La3Al2I2 (C2/m): calculated and measured properties

Volume. Calculations give 32.98 Å³/atom with GGA-PBE and 32.47 Å³/atom with r2SCAN+rVV10. Measurements give 32.04 Å³/atom (diffraction).